Computed values

Formula & Space group & Case & Method & Remark & Result & measured \\
\hline
Ta5NbN6 & P-6 & - & r²SCAN+SOC & doubtful & density of states within about 0.4 eV of the Fermi level 0.095 states/eV per atom & - \\
SeOF2 & No. 11 & 4 GPa & sX-LDA & - & calculated band gap 5.11 eV & - \\
LaCuO2 & P63/mmc & +0.5% biaxial strain in the (0001) plane & PET-MAD-S 1.6 (machine-learned potential) & - & volume 18.0 Å³ per atom & unstrained LaCuO2 (R-3m): volume = 18.10 Å³/atom (diffraction) \\
HfTiTaSn & No. 99 & - & DFT-PBEsol & - & formation energy -0.27 eV per atom & - \\
ScHfN2 & No. 194 & - & DFT-PBEsol & - & density of states within about 0.2 eV of the Fermi level 0.274 states/eV per atom; shear modulus (Hill average) 159.1 GPa; Young's modulus (Hill average) 389.7 GPa; elastic constant C11 473.6 GPa; elastic constant C12 121.0 GPa; elastic constant C13 111.9 GPa & - \\
Zn2In & Cmcm & - & DFT-PBEsol & without LO-TO splitting & highest zone-center phonon frequency 157 cm⁻¹ & - \\
Ru10SiGe & No. 12 & - & HSEsol & - & density of states within about 0.4 eV of the Fermi level 0.730 states/eV per atom & - \\
Ca2Mn4PbGe3 & No. 38 & - & PBEsol+DMFT & - & calculated band gap 0.00 eV & - \\
anti-CdI2-type Ti2O & P-3m1 & +2% uniaxial strain along [1-100] & HISS & - & volume 11.9 Å³ per atom & - \\
TiPtSi & F-43m & +1% biaxial strain in the (001) plane & DFT-r2SCAN & - & density 8.824 g/cm³; mean distance to the nearest neighbour 2.549 Å; shortest distance from Pt to its first shell of neighbours 2.549 Å; longest distance from Pt to its first shell of neighbours 2.549 Å; strain normal to the (001) plane -1.129 % & - \\
VSe & P63/mmc & -2.4% biaxial strain in the (0001) plane & DFT-r2SCAN & not the ground state & net magnetic moment 1.50 μB per atom & - \\
Ba2OsBiO6 & R-3 & - & AM05 & not the ground state & largest spin moment on one atom 1.973 μB & - \\
Ti2In & No. 194 & - & HISS & - & density of states within about 0.2 eV of the Fermi level 0.584 states/eV per atom & - \\
HfTiIn & No. 129 & - & r²SCAN+SOC & - & formation energy -0.02 eV per atom & - \\
ScAu5Si & No. 123 & - & DFT-HSE06 & - & calculated band gap 0.00 eV & - \\
Sr3Co2O6 & No. 139 & - & DFT-r2SCAN & doubtful: the run may have ended in a false, metastable or unconverged electronic or spin state; without LO-TO splitting & highest zone-center phonon frequency 661 cm⁻¹ & - \\